Computed values

Ruddlesden-Popper Ba3Zr2S7 (space group P4_2/mnm) (geometry: r2SCAN-rVV10) was studied in hybrid DFT (HSE06), where its calculated band gap equals 1.59 eV. Measurements on it find a band gap of 1.28 eV (single crystal, 295 K, photoluminescence peak).

Cs2HgSe2 (space group Pbam) was studied in hybrid DFT (HSE06), where its calculated band gap equals 2.77 eV. Experimentally, it has a band gap of 2.9 eV (powder, diffuse reflectance).

Ba3MgTa2O9 (space group P-3m1) was studied in r²SCAN+D3, where its calculated band gap equals 3.90 eV.

orthorhombic BaSm2CuO5 (space group Pnma) was studied in B3LYP (remark: 4f levels left out), where its calculated band gap equals 3.53 eV.

triclinic AgPd(IO3)3 (space group P-1) was studied in BEEF-vdW, where its calculated band gap equals 1.54 eV.

beta-gallium(II) sulfide was studied in B3LYP (remark: it relaxed far from the starting structure), where its calculated band gap equals 3.25 eV. In the lab, it shows a band gap of 2.4 eV (approximate).

Within revPBE, cubic Cd4As2Br3 (space group Pa-3) is found to have a calculated band gap of 1.02 eV.

kesterite copper zinc germanium sulfide (space group I-4) (r²SCAN-relaxed geometry) was studied in r²SCAN0, where its calculated band gap equals 2.81 eV. As measured, Cu2ZnGeS4 (I-4) has an optical gap of 1.85 eV (kesterite, powder, 298 K, direct-transition Tauc plot, synthesized with 5% sulfur excess, diffuse reflectance).

chalcopyrite MgSiP2 (space group I-42d) (on the r2SCAN structure) was studied in PBEsol-1/2, where its calculated band gap equals 2.73 eV. When it is measured, the band gap is 2.34 eV (chalcopyrite, UV-vis-NIR transmittance).

Within HSE06, corrected for spin-orbit coupling, BiNbO4 (space group Pnna) is found to have a calculated band gap of 4.17 eV. Experimentally, BiNbO4 (Pnna) has an optical gap of 3.08 eV (at an unstated temperature, by diffuse reflectance, on a polycrystal).

monoclinic K3Nb2AsSe11 (space group Cc) (geometry: r2SCAN-rVV10) was studied in G₀W₀@r²SCAN, where its calculated band gap equals 2.27 eV.

Within r²SCANh, trigonal selenium is found to have a calculated band gap of 2.01 eV. When it is measured, the band gap is 1.74 eV (hexagonal, 300 K).

Within CAM-B3LYP, orthorhombic Cd4P2I3 (space group Pbca) (geometry: r2SCAN-rVV10) is found to have a calculated band gap of 4.93 eV.

NaI (space group Fm-3m) was studied in hybrid DFT (HSE06), where its calculated band gap equals 4.62 eV. Measurements on it find a band gap of 5.9 eV.

Within G₀W₀@r²SCAN, plus r²SCAN's shift by spin-orbit coupling, tetragonal RbPb2Br5 (space group I4/mcm) (geometry: r2SCAN-rVV10) is found to have a calculated band gap of 4.13 eV. Experiment gives it an optical gap of 3.42 eV (polarized optical absorption edge).

stannite Cu2CdSnSe4 (space group I-42m) (on the r2SCAN structure) was studied in HISS, where its calculated band gap equals 1.00 eV. In the lab, it shows a band gap of 0.9 eV.

corundum-type chromia (after r2SCAN+U structural relaxation) was studied in LAK, where its calculated band gap equals 2.98 eV. Measurements on Cr2O3 (R-3c) find a band gap of 3.4 eV.

Within PBE0, orthorhombic KIn(TeO3)2 (space group Pnma) (r²SCAN-relaxed geometry) is found to have a calculated band gap of 4.84 eV.

Within RPBE, orthorhombic Ag2PdO2 (space group Immm) is found to have a calculated band gap of 0.00 eV.

orthorhombic CsTmZnTe3 (space group Cmcm) was studied in DFT (PBEsol) (remark: 4f levels left out), where its calculated band gap equals 1.26 eV.

Within RPBE, orthorhombic zinc monoarsenide is found to have a calculated band gap of 0.28 eV. When it is measured, the band gap is 0.9 eV (diffuse reflectance).

Within DD-r²SCANH, TbScO3 (space group Pnma) (on the r2SCAN structure) (remark: 4f levels left out) is found to have a calculated band gap of 7.28 eV. Experimentally, TbScO3 (Pnma) has a band gap of 5.61 eV (film, ellipsometry).

orthorhombic silicon diselenide was studied in r²SCANh, where its calculated band gap equals 2.97 eV. As measured, SiSe2 (phase not stated) has a band gap of 2.4 eV.

tetragonal InPS4 (space group I-4) was studied in RPBE, where its calculated band gap equals 2.42 eV. When InPS4 (I-4) is measured, the band gap is 3.44 eV.